antiperovskite Ca3SnO
functional: r2SCAN+rVV10
volume: 22.1 Å³ per atom
experiment: volume 22.59 Å³/atom (diffraction)

Bi2Se2S (P-3c1, No. 165)
functional: rev-vdW-DF2
volume: 29.3 Å³ per atom

CsBeNbSe4 (I-4, No. 82)
functional: r2SCAN
volume: 31.4 Å³ per atom

Mg3Be12Sc2N12 (P-31m)
functional: r2SCAN
volume: 7.9 Å³ per atom

PbNi6O7 (P4/nmm, No. 129)
functional: r2SCAN+U
volume: 10.8 Å³ per atom

Li5Be4Mo8Si12N32 (C2/m, No. 12)
functional: r2SCAN+rVV10
volume: 9.6 Å³ per atom

barium pyroarsenate (C2/c, No. 15)
functional: HSE06
volume: 16.4 Å³ per atom

GdCu11AlNb3O16 (P1, No. 1)
functional: r2SCAN
volume: 12.6 Å³ per atom

NaAgNi2V2O8 (P-1)
functional: r2SCAN+rVV10
volume: 13.1 Å³ per atom

Pb2Sn5O14 (P4_2/mnm, No. 136)
functional: r2SCAN
volume: 12.7 Å³ per atom

iridium (Cm, No. 8), spin polarization neglected
functional: r2SCAN
volume: 15.4 Å³ per atom
experiment: Ir (Fm-3m): volume 14.15 Å³/atom (diffraction)

Mo3NiGe3Si (R3, No. 146)
functional: r2SCAN
volume: 14.5 Å³ per atom

BaZnAs2 (Pnma, No. 62)
functional: r2SCAN+rVV10
volume: 24.9 Å³ per atom

CoIr2Zn (P-6m2, No. 187)
functional: r2SCAN
volume: 13.3 Å³ per atom

Na2Li4VSbS8 (P-4m2, No. 115)
functional: r2SCAN+rVV10
volume: 23.4 Å³ per atom

Sr2Ca2NiFeMo2O12 (P21/c)
functional: r2SCAN
volume: 11.8 Å³ per atom

Sr10Nb6O25 (P-6)
functional: r2SCAN+rVV10
volume: 17.2 Å³ per atom

Ti2PSe2 (P6_3/mmc, No. 194)
functional: r2SCAN
volume: 19.9 Å³ per atom

cesium hexafluorotantalate (R-3, No. 148)
functional: r2SCAN
volume: 18.1 Å³ per atom

Li3Ba3LaSm2O9 (C222_1, No. 20)
functional: r2SCAN+rVV10
volume: 15.5 Å³ per atom

CsTlMgSnO4 (R3, No. 146)
functional: HSE06
volume: 19.1 Å³ per atom

CaFe4(AsO4)2(SO4)4 (Fddd, No. 70)
functional: r2SCAN+rVV10
volume: 11.9 Å³ per atom

Nb20C15O4 (P2/m)
functional: r2SCAN
volume: 12.2 Å³ per atom

tetragonal spinel zinc orthotitanate
functional: r2SCAN
volume: 10.8 Å³ per atom
experiment: volume 10.81 Å³/atom (diffraction)